Simulation summary

When CuPt-ordered Ga0.5Al0.5As is calculated with DFT (PBE), the atomic volume is 24 Å^3/atom. We ran DFT (PBEsol) on ordered Hf0.25Ti0.75S2 (P4/mmm, no. 123) (at a pressure of 5 GPa) and found that its atomic volume is 17 Å^3/atom. When Ir2Pt2AlAs (P4mm, no. 99) is calculated with DFT (PBE), the atomic volume is 16 Å^3/atom. When ZnTiCo6C2 (P4/mmm) is calculated with MACE-MPA-0 (machine-learned potential), the atomic volume is 10 Å^3/atom. We ran DFT (PBE) on CuFeRh2F12 (P-1, no. 2) and found that its atomic volume is 13 Å^3/atom. When hcp Pd (P63/mmc) (+2% biaxial strain in the (10-10) plane) is calculated with PET-OMAD-S (machine-learned potential), the atomic volume is 15 Å^3/atom. Experimentally, unstrained Pd (Fm-3m) has a volume of 14.71 Å³/atom (diffraction). When GdNi2Ge2 (I4/mmm, no. 139) is calculated with PET-OMat-S (machine-learned potential), the atomic volume is 16 Å^3/atom. When RhCo (R-3m, no. 166) is calculated with CHGNet 0.3.0 (machine-learned potential), the atomic volume is 13 Å^3/atom. We ran PET-OMat-S (machine-learned potential) on TaNbCN (R3m, no. 160) ((11-20) in-plane biaxial strain of +3%) and found that its atomic volume is 12 Å^3/atom. When Fe4Pd2AlBi (R3m, no. 160) is calculated with DFT (PBEsol), the atomic volume is 14 Å^3/atom. We ran r2SCAN meta-GGA on beryllium (P6_3/mmc, no. 194) and found that its atomic volume is 8 Å^3/atom. Experiment gives Be (P63/mmc) a volume of 8.11 Å³/atom (diffraction). We ran DFT (PBEsol) on Si2N2O (Cmc21) (at 16 GPa) and found that its atomic volume is 10 Å^3/atom. When Si2N2O (Cmc21) at ambient pressure is measured, the volume is 11.82 Å³/atom (diffraction). When ZrNb2TiSi4 (Pmm2, no. 25) is calculated with MS2 (remark: doubtful), the atomic volume is 16 Å^3/atom. We ran PW91 on TaWC2 (P4/mmm) and found that its atomic volume is 11 Å^3/atom. When Al2CoNi (P4/mmm, no. 123) is calculated with PET-OMat-S (machine-learned potential), the atomic volume is 12 Å^3/atom. When Hf2ZrSiO8 (Pmm2, no. 25) is calculated with DFT (PBE), the atomic volume is 11 Å^3/atom.